DFT results

| compound | space group | system | experiment | functional | remark | result |
|---|---|---|---|---|---|---|
| Zn3InAlO6 | R3m | +1% biaxial strain in the (0001) plane, other dimensions held | - | HSEsol | - | theoretical lowest direct bandgap 2.921 eV |
| MoNBr | Cmmm | at 6 GPa | - | r2SCAN meta-GGA | - | mean density of states in a window of roughly ±0.2 eV centred on EF 0.621 states/eV per atom |
| TaZrSe2 | P-6m2 | - | - | DFT (PBE) | - | ρ 8.183 g/cm^3; average nearest-neighbor distance 2.631 Å; length of lattice vector a 3.365 Å; c 8.902 Å; average nearest-neighbor distance at the 8-coordinate Zr site 3.204 Å |
| Ca3CSe | Pm-3m | on the lattice of Ca3CTe | - | PET-OMat-S (machine-learned potential) | - | wavenumber of the lowest-lying optical phonon at the Brillouin zone centre (negative if imaginary) -56.41 1/cm |
| MgY4ScRh2 | R-3m | - | - | optB88-vdW | - | theoretical VBM–CBM gap 0.00 eV |
| Nb2Mo2S5Se3 | - | free-standing 2D crystal, +2% biaxial strain in its plane | - | PW91 | - | electron work function 5.92 eV |
| LaYAl2O6 | Imm2 | -1.5% uniaxial strain along [001] | - | DFT (PBEsol) | - | strain energy per atom 2.663 meV atom⁻¹; σ_uniaxial (tensile > 0) -5.222 GPa |
| PdPbBi | I4mm | +1% biaxial strain in the (001) plane | - | optB88-vdW | - | total density of states (TDOS) at EF 0.442 states/eV per atom; mean carrier speed at the Fermi energy 8.292 10⁵ m/s; strain energy per atom 1.529 meV atom⁻¹; avg. in-plane stress (+ = tension) 0.883 GPa |
| MoSeTe | Pmmn | - | - | DFT-LDA | doubtful: it includes the strain energy of another functional's geometry | total energy with respect to the Pm-ordered phase -8.594 meV atom⁻¹ |
| Ba5Ti4VO15 | Cmmm | - | - | PBE+U | - | net spin moment 0.04 μ_B/atom |
| Na2TaNbO6 | R3 | +2% biaxial strain in the (0001) plane | - | r2SCAN meta-GGA | doubtful | harmonic mean of the directional hole effective masses 3.434 m₀ |
| trigonal tellurium | P3_221 | - | - | r2SCAN meta-GGA | - | wavenumber of the lowest-lying optical phonon at the Brillouin zone centre (negative if imaginary) 82.21 1/cm |
| AgGaSeS | I2_12_12_1 | -2% biaxial strain in the (001) plane | AgGaSeS (alloy, I-42d): band gap = 2.33 eV (nanostructure, UV-vis absorption edge extrapolation) | r2SCAN meta-GGA | - | theoretical VBM–CBM gap 1.22 eV |
| In3P2As | P3m1 | - | - | DFT (PBEsol) | - | E_f -0.20 eV/atom |
| cubic perovskite magnesium titanium trioxide | - | - | MgTiO3 (R-3): Debye temperature = 687 K (from elastic constants, from the density and sound velocities measured by Liebermann); MgTiO3 (ilmenite structure, R-3): longitudinal speed of sound = 8.38 km/s (polycrystal), transverse speed of sound = 4.49 km/s (polycrystal) | WC | - | VRH Poisson's ratio 0.296; polycrystalline P-wave velocity 9.361 km/s; polycrystalline transverse sound velocity 5.035 km/s; θD from elastic constants 751.5 K |
| WVS4 | - | sheet, +1.5% biaxial strain in its plane | - | r2SCAN meta-GGA | - | electron work function 6.03 eV |